DFT results

Calculations on LiRuIn2 in Fm-3m, No. 225 (+4.5% biaxial strain in the (110) plane) with GGA-PBE yield a density of states within about 0.2 eV of the Fermi level of 0.565 states/eV per atom, a mean Fermi velocity of 5.771 10⁵ m/s, an energy relative to the unstrained cell of 36.76 meV/atom and a mean in-plane stress, positive in tension of 6.600 GPa. With PET-OMat-S (machine-learned potential), we obtain for ordered Si0.5Ge2.5N4 in Pm, No. 6 (+0.75% uniaxial strain along [001]) a lowest optical phonon at the zone centre (negative if imaginary) of 114.3 cm⁻¹. Calculations on cubic BaFeO3 in Pm-3m, No. 221 (spins alternating (001) planes) with BLYP yield a density of states within about 0.4 eV of the Fermi level of 0.273 states/eV per atom, a largest spin moment on one atom of 3.110 μB and an energy relative to the ferromagnetic start of 48.21 meV per Fe atom. With GGA-PBEsol, we obtain for Te4Se5 in P1, No. 1 (P1 order with 44% unlike pairs) a formation energy of 0.0 eV per atom. Calculations on BaSrZr2O6 in P4/mmm (+3% biaxial strain in the (001) plane) with PET-MAD-S 1.6 (machine-learned potential) yield a volume of 15 Å³ per atom. Calculations on 21R-zinc sulphide (started as R3m (form 1)) with r²SCAN yield a lattice constant a of 3.807 Å, a lattice constant c of 65.44 Å, a density of 4.137 g/cm³, a mean distance to the nearest neighbour of 2.333 Å and a shortest distance from Zn to another atom of 2.331 Å. As measured, it has a = 3.82, c = 65.52 Å (21R, hexagonal axes). As measured, ZnS (phase not stated) has a density of 4.09 g/cm³ (298 K, CVD). With PBE0@PBE, we obtain for Pb4Zr2Sb2O13 in Imm2 a calculated smallest direct gap of 4.227 eV. With GGA-PBEsol, we obtain for hcp copper in P63/mmc, No. 194 (at 4.5 GPa) a density of states within about 0.2 eV of the Fermi level of 0.320 states/eV per atom and a mean Fermi velocity of 9.624 10⁵ m/s. Calculations on wurtzite indium antimonide in P63mc, No. 186 (at 0.5 GPa) with r²SCAN yield a calculated band gap of 0.0 eV. Measurements on InSb (zincblende, F-43m) at ambient pressure find a band gap of 0.17 eV (300 K). Calculations on BaSrCr2O6 in P63/mmc, No. 194 with PBE+U yield a largest spin moment on one atom of 2.040 μB. With optB88-vdW, we obtain for 3R-tungsten disulfide (-1% biaxial strain in the (10-10) plane) (remark: without LO-TO splitting) a highest zone-center phonon of 427 cm⁻¹. Experimentally, unstrained WS2 (P63/mmc) has a highest zone-centre phonon of 438.3 cm⁻¹ (powder, 300 K, infrared reflectance). With MACE-MPA-0 (machine-learned potential), we obtain for Sb2GaAlN4 in P3m1 a volume of 15 Å³ per atom. With PET-OMat-S (machine-learned potential), we obtain for B2 NiAl in Pm-3m (-2.4% uniaxial strain along [001]) a volume of 12 Å³ per atom. Experimentally, unstrained NiAl (Pm-3m) has a volume of 11.96 Å³/atom (diffraction). With r²SCAN, we obtain for Ta2NbCN2 in Pm, No. 6 a lattice constant a of 5.211 Å, a lattice constant b of 2.927 Å, a lattice constant c of 5.286 Å, a density of 11.70 g/cm³, a mean distance to the nearest neighbour of 2.091 Å and a β of the conventional cell of 119.4 °. With HSE, we obtain for Sr2Cu3O4Cl2 in I4/mmm, No. 139 a largest spin moment on one atom of 0.753 μB. Experimentally, it has an ordered moment of 0.4 μB (single crystal, for Cu, 10 K, neutron diffraction). Calculations on Ga3As2Sb in Imm2, No. 44 (-3% biaxial strain in the (100) plane) with HSE06@PBE yield a calculated band gap of 0.9 eV. With GGA-PBE, we obtain for ordered Ga0.5Al0.5P in P-4m2, No. 115 (+1.6% uniaxial strain along [100], other dimensions held) a lowest optical phonon at the zone centre (negative if imaginary) of 124.3 cm⁻¹, a mean electronic relative permittivity of 9.430 and a long-wavelength refractive index (mean over directions) of 3.071. Calculations on boron nitride in F-43m, No. 216 (+2.4% uniaxial strain along [110]) with r²SCAN yield a lowest optical phonon at the zone centre (negative if imaginary) of 977.0 cm⁻¹ and a mean electronic relative permittivity of 4.482. In experiments on unstrained BN (F-43m), the electronic permittivity is 4.5. With AM05, we obtain for Si2CGe in Cm, No. 8 a density of states within about 0.2 eV of the Fermi level of 0.130 states/eV per atom. With GGA-PBEsol, we obtain for BaFCl in P4/nmm, No. 129 (+2.25% biaxial strain in the (001) plane) a lattice constant a of 4.438 Å, a lattice constant c of 6.977 Å, a density of 4.634 g/cm³, a mean distance to the nearest neighbour of 2.799 Å, a shortest distance from Ba to its first shell of neighbours of 2.632 Å and a longest distance from Ba to its first shell of neighbours of 2.632 Å. Experiment gives unstrained BaFCl (tetragonal, P4/nmm) a density of 4.51 g/cm³ (291 K). Experiment gives unstrained BaFCl (PbFCl type, P4/nmm) a = 4.394 Å. With GGA-PBE, we obtain for GaAl2 in I4/mmm (at 4 GPa) a density of states within about 0.2 eV of the Fermi level of 0.337 states/eV per atom and a mean Fermi velocity of 13.43 10⁵ m/s. With GGA-PBEsol, we obtain for GdYN2 in P-6m2, No. 187 (at 15 GPa) a largest spin moment on one atom of 6.737 μB. With MACE-MPA-0 (machine-learned potential), we obtain for Ga2Ge2O7 in Fd-3m a shear modulus (Hill average) of 45.40 GPa, a Young's modulus (Hill average) of 125.5 GPa, an elastic constant C11 of 391.8 GPa, an elastic constant C12 of 71.43 GPa, an elastic constant C44 of 12.23 GPa and a Poisson's ratio (Hill average) of 0.383. Calculations on AgZn2OH3 in P4/mmm, No. 123 with MACE-MPA-0 (machine-learned potential) yield a lowest optical phonon at the zone centre (negative if imaginary) of -277.9 cm⁻¹.